TaNb₂N (Cmmm), keeping the TaCr₂N lattice / HSE06 hybrid DFT / density of electronic states g(E) within roughly 0.2 eV on either side of the Fermi level 0.436 states/eV per atom / average Fermi velocity 5.616 10⁵ m/s
SrThBr₆ (C2/m) / rVV10 (remark: without LO-TO splitting) / highest optical phonon frequency at Γ 184 cm-1
NiPtAl2 (P4/mmm), +1.6% uniaxial strain along [001], other dimensions held / GAM / lowest ω_opt(Γ) (< 0 if imaginary) 125.7 cm-1
Sr2CN2F2 (P-3m1) / HISS (remark: without LO-TO splitting) / highest optical phonon frequency at Γ 2203 cm-1
AlIn₂Ga₂As₅ (Cm) / HSE06 hybrid DFT / average volume per atom 25.0 Å3/atom
Cs₂CaCl₂I₂ (I4/mmm), [100] axis strained uniaxially by +1.5% / r2SCAN meta-GGA / theoretical min. direct gap 4.954 eV
TiPdAu (I4mm) / RPA@r2SCAN (remark: doubtful: it includes the strain energy of another functional's geometry) / E_form -0.62 eV/atom
RbKN2F (C2/m) / r2SCAN meta-GGA / average volume per atom 19.9 Å3/atom
Ga₂SSe₂ (Imm2) / r2SCAN+D4 / average volume per atom 23.7 Å3/atom
zinc-blende beryllia / r2SCAN meta-GGA / average volume per atom 6.9 Å3/atom [observed: BeO (P63mc): volume 6.90 Å³/atom (diffraction)]
ZnAl2Se4 (P-42m) / r2SCAN meta-GGA / static ε_r 8.5
CsRb₂BiF₆ (R3) / CAM-B3LYP / average volume per atom 23.4 Å3/atom
YBiO₂F₂ (P4̄m2) / TM / E_form -2.92 eV/atom
Hf2AlN MAX phase (P63/mmc) / HSE06 hybrid DFT / average volume per atom 15.7 Å3/atom
Ag₂PdPt₅ (Amm2) / EAM (force field) / average volume per atom 15.2 Å3/atom
IrPtSn₄ (P4/mmm) / HSE06 hybrid DFT / theoretical band gap 0.00 eV
ZrZnAl₂ (P4/mmm) / r2SCAN meta-GGA / average volume per atom 16.7 Å3/atom
Zn₄SSe₂Te (C2/m) / r2SCAN meta-GGA / average volume per atom 19.6 Å3/atom
Y3Co2Ni (P4/mmm) / mBEEF / total magnetic moment per atom 0.20 μB/atom
Mg₃In₂Se₆ (R3) / LDA+U / CBM effective mass 0.14 m_e
wurtzite BP (P63mc), -1% biaxial strain in the (0001) plane / HSE06 hybrid DFT / theoretical min. direct gap 3.730 eV [observed: BP (F-43m): smallest direct gap 4.25 eV (film, photo- and electroreflectance)]
CaMg₇O₈ (P3m1) / vdW-DF3-opt2 / CBM effective mass 0.35 m_e
NaMg₃ZnPAs₂ (Pmm2) / PET-OMat-S+D3(BJ) (machine-learned potential) (remark: without LO-TO splitting) / highest optical phonon frequency at Γ 336 cm-1
LaAuZnP₂ (P3m1) / PET-OMat-S (machine-learned potential) (remark: doubtful: the cell is unstable against strain in DFT) / elastic stiffness c11 144.8 GPa / elastic stiffness c12 49.30 GPa / elastic stiffness c13 37.75 GPa / elastic stiffness c33 109.9 GPa / elastic stiffness c44 -4.80 GPa